Calculated properties

| Formula | Symmetry | System | Functional | Remark | Result | measured |
|---|---|---|---|---|---|---|
| Li2Ti3O6 (lithium titanium oxide) | C2/m, no. 12 | element: Li | r2SCAN | - | computed energy gap E_g of the lithium-filled host 0.00 eV | - |
| TlHgSi5As3 | P3m1, no. 156 | - | r²SCAN+rVV10 | - | computed energy gap 0.05 eV | - |
| SrCdSb2 | Imm2 | - | r²SCAN+rVV10 | - | net magnetic moment μ 0.00 Bohr magnetons per atom | - |
| Fr-Au-Sn compound Fr3AuSn4 | P-4m2, no. 115 | - | r2SCAN | - | E_form -0.33 eV per atom | - |
| Tl2LaLuO4 (thallium lanthanum lutetium oxide) | P2/m, no. 10 | - | r²SCAN+rVV10 | - | net magnetic moment μ 0.00 Bohr magnetons per atom | - |
| CaNd2Te4 (calcium neodymium telluride) | R-3m, no. 166 | - | PBE | - | E_form -1.46 eV per atom | - |
| CsMn3CoP3 (cesium manganese cobalt phosphide) | Pmm2, no. 25 | - | r2SCAN | the magnetic order is undecided | net magnetic moment μ 0.00 Bohr magnetons per atom | - |
| Na3Ir4Si4 (sodium iridium silicide) | I-43m, no. 217 | - | PBE | - | crystal density 7.77 g cm⁻³; E_compound − E_competing phases -1 meV/atom; cohesive energy per atom 5.12 eV per atom; DOS(E_F) 0.45 per eV per atom | - |
| CsAgMnF7 | P21/m | - | r²SCAN+U | the magnetic order is undecided | maximum local magnetic moment 2.46 Bohr magnetons; μ_0M_s 0.00 T; E(lowest non-FM order) − E(FM) 0.0 meV per magnetic atom | - |
| CsNiF3 (cesium nickel fluoride) | Pm-3m, no. 221 | - | r²SCAN+U | - | net magnetic moment μ 0.00 Bohr magnetons per atom | CsNiF3 (phase not stated): saturation moment per atom 0.12 μB (4.2 K, not the form ordering near 2.7 K) |
| Y-Re-Al compound YRe4Al8 | I4/mmm, no. 139 | - | r2SCAN | - | volume per atom 16.2 Å3/atom | - |
| NbCoB | Pnma | - | r2SCAN | the magnetic order is undecided | maximum local magnetic moment 0.33 Bohr magnetons; μ_0M_s 0.13 T; absolute value of the spin polarization at E_F 12 %; E(lowest non-FM order) − E(FM) 1 meV per magnetic atom | - |
| GdBrCl | R3m, no. 160 | - | r²SCAN+rVV10 | - | volume per atom 27.9 Å3/atom | - |
| TaMoO4 (tantalum molybdenum oxide) | I41md, no. 109 | - | r2SCAN | - | maximum local magnetic moment 1.53 Bohr magnetons; μ_0M_s 0.00 T; E(lowest non-FM order) − E(FM) -46 meV per magnetic atom | - |
| Ca2FeMoO6 | P21/c | - | PBE | - | maximum local magnetic moment 3.49 Bohr magnetons; μ_0M_s 0.40 T; absolute value of the spin polarization at E_F 100 %; E(lowest non-FM order) − E(FM) 54 meV per magnetic atom | ordered moment 4 μB (for Fe, neutron diffraction), saturation moment per atom 0.36 μB (B-site ordered monoclinic double perovskite, ceramic, 5 K, SQUID magnetometry) |
| VReO6 (vanadium rhenium oxide) | Pc, no. 7 | - | r²SCAN+rVV10 | - | volume per atom 11.8 Å3/atom | - |
| SrFe2O4 (strontium iron oxide) | F-43m, no. 216 | transition: Curie | r²SCAN linear response, Monte Carlo | - | Curie temperature from linear response 1306 K | - |
| Cs2BaSnF6 (cesium barium tin fluoride) | R3, no. 146 | - | r2SCAN | - | crystal density 4.70 g cm⁻³; E_compound − E_competing phases 94 meV/atom; cohesive energy per atom 4.28 eV per atom | - |
| LaYMn2O6 (lanthanum yttrium manganese oxide) | Pmc21, no. 26 | - | r²SCAN+U | - | net magnetic moment μ 0.80 Bohr magnetons per atom | - |
| SrFe(SO4)2 | P-1 | - | r²SCAN+U | - | volume per atom 12.8 Å3/atom | - |
| FeHfTe (iron hafnium telluride) | P-3m1, no. 164 | - | r²SCAN+rVV10 | - | crystal density 8.55 g cm⁻³; E_compound − E_competing phases 207 meV/atom; cohesive energy per atom 5.12 eV per atom; DOS(E_F) 0.31 per eV per atom | - |
| K2HgTe2 (potassium mercury telluride) | Pbam, no. 55 | - | r²SCAN+rVV10 | - | volume per atom 38.2 Å3/atom | - |
| Hf3Ru3Ge2P | P-62m | - | r2SCAN | - | shear elastic modulus 110 GPa; E-modulus 281 GPa | - |
| AgSnF8 (silver tin fluoride) | C2/m, no. 12 | - | r2SCAN | - | maximum local magnetic moment 0.44 Bohr magnetons; μ_0M_s 0.00 T; E(lowest non-FM order) − E(FM) -4.3 meV per magnetic atom | - |